RuSi in P2₁3 (keeping the FeSi lattice) was studied in GW (G₀W₀@PBE) (remark: doubtful: the step to a band edge, which was taken from another method's bands, may not hold here), where its calculated bandgap equals 0.38 eV. As measured, unstrained RuSi (P213) has a band gap of 0.31 eV (activated resistivity).
Si₂GeO₆ in C222 (-1.6% equibiaxial strain in (001)) was studied in PET-OMat-S (machine-learned potential), where its cell volume per atom equals 14.7 A^3/atom.
TiHfGe₂ in Amm2 (+1% equibiaxial strain in (001)) was studied in DFT-PBEsol, where its cell volume per atom equals 17.0 A^3/atom.
Within DFT-PBEsol, tetragonal NaNbO3 in P4/mbm (-1% biaxial strain in the (100) plane) is found to have a strain energy of 2.975 meV/atom and a mean in-plane normal stress in the tension-positive convention of -3.795 GPa.
Within r2SCAN+D3(BJ), AlInCu₂O₄ in P3̄m1 (remark: without LO-TO splitting) is found to have a highest Γ-point phonon frequency of 772 cm-1.
Within DFT-PBEsol, AlInP₂ in P4̄m2 (uniaxially strained by +1.6% along [001]) is found to have a strain energy of 1.213 meV/atom and a uniaxial tensile stress (negative in compression) of 1.105 GPa.
Within revPBE, CuCoMn₂Sb₂ in P4̄m2 is found to have a magnetic moment per atom of 1.33 μB per atom.
1T-HfS₂ in P3̄m1 (uniaxially strained by +1% along [11̄00]) was studied in HSE06@PBE, where its calculated bandgap equals 1.73 eV. Experimentally, unstrained HfS2 (1T octahedral layered, P-3m1) has a band gap of 1.96 eV.
MnHgS₂ in P3m1 (keeping the HgZnS₂ lattice) was studied in WC, where its max. atomic spin moment m_s equals 4.076 μB.
Within PET-OMAD-S (machine-learned potential), a two-dimensional crystal of ReMoTe₄ is found to have a ΔH_f of -0.02 eV atom⁻¹.
hcp Pt was studied in DFT-r2SCAN, where its average v_F equals 3.972 10⁵ m/s.
Within DFT-PBEsol, TiSrO₃ in P6₃/mmc (+3.6% equibiaxial strain in (0001)) is found to have a lattice strain Δd/d_0 of the (0001) planes of -2.037 %.
Within DFT-PBEsol, Ti₃Zr₂N₅ in I4/mmm is found to have a cell volume per atom of 10.5 A^3/atom.
VLaLiAs₂ in Pmmm (+3.6% equibiaxial strain in (100)) was studied in DFT-PBEsol, where its maximum first-shell bond length around arsenic equals 3.229 angstrom and its lattice strain Δd/d_0 of the (100) planes equals -2.358 %.
Within PET-OMat-S (machine-learned potential), Ni₂PdPtGe₄ in Pm (uniaxial ε_[010] = -2.25%, ε_⊥ = 0) is found to have a strain energy of 4.074 meV/atom and a uniaxial tensile stress (negative in compression) of -3.832 GPa.
Al2SbAs in P-4m2 (on the lattice of Ga2SbAs) was studied in SevenNet-0 (machine-learned potential), where its K_0 equals 54 GPa.
Within DFT (LDA), anatase IrO2 in I41/amd (remark: doubtful: it includes the strain energy of another functional's geometry) is found to have a relative energy (rutile phase = 0) of 337.5 meV/atom.
Within DFT-PBE, ZnHgCdTe₃ in P3m1 is found to have a cell volume per atom of 34.2 A^3/atom.
MoTiN₂ in P3m1 was studied in DFT-PBEsol (remark: doubtful: it includes the strain energy of another functional's geometry), where its energy relative to the P63/mmc ordering equals -3.887 meV/atom.
SnSiO4 in Cc (-1.5% uniaxial strain along [100]) was studied in DFT-PBE, where its lattice constant a equals 12.06 angstrom, its cell length b equals 9.100 angstrom, its c-axis lattice parameter equals 5.123 angstrom, its theoretical density equals 2.712 g/cm³, its mean nearest-neighbour distance equals 1.739 angstrom and its shortest center-to-vertex distance in the Si coordination polyhedron equals 1.625 angstrom.
Within DFT-PBE, HfZr4C2P3 in R-3m is found to have a cell volume per atom of 16.1 A^3/atom.
Within GFN1-xTB (tight binding), Ti2NbVN4 in R3m (-3% biaxial strain in the (10-10) plane) (remark: doubtful: it relaxed to a cell whose proportions differ from the given one's by over 8%) is found to have a strain energy of 15.85 meV/atom and a mean in-plane normal stress in the tension-positive convention of -11.93 GPa.
TlLuTe₂ in I4/mcm was studied in DFT-PBEsol, where its ΔH_f equals -0.75 eV atom⁻¹.
VTi₃C₂N₂ in Cm was studied in optB88-vdW, where its density of states within about 0.2 eV of the Fermi energy equals 0.428 states/eV per atom.
Within DFT-PBEsol, rutile ZnF₂ (uniaxially strained by -1.5% along [001]) (remark: doubtful) is found to have a direction-averaged hole mass m_h (harmonic mean) of 1.684 m₀.
SnTiPbBaO₆ in P4₂/mmc was studied in DFT-PBE, where its cell volume per atom equals 13.5 A^3/atom.
Within PET-OMAD-S (machine-learned potential), AlGaInP₃ in P3m1 is found to have a cell volume per atom of 21.9 A^3/atom.
Within DFT-r2SCAN, ZrHfN₂ in P4/mmm (+0.8% equibiaxial strain in (001)) is found to have a calculated bandgap of 0.00 eV.
GaBP2 in P3m1 was studied in r2SCAN+D3(BJ), where its average electron effective mass equals 0.31 m₀.
AlGa₃N₂As₂ in P3m1 was studied in PBE+D3(BJ), where its ΔH_f equals -0.21 eV atom⁻¹.
ScBN2 in P3m1 was studied in PET-OMAD-S (machine-learned potential) (remark: without LO-TO splitting), where its highest Γ-point phonon frequency equals 1045 cm-1.
Within r2SCAN+rVV10, B₂NP in P6̄m2 is found to have a ΔH_f of 0.07 eV atom⁻¹.